formula & space group & measured & method & atomic volume [Å^3/atom] \\
\hline
Cu2As & Fm-3m & Cu2As (P4/nmm): volume = 14.21 Å³/atom (diffraction) & r²SCAN & 15.1 \\
SrCaPb2TeS3 & Pm, No. 6 & - & r²SCAN & 28.7 \\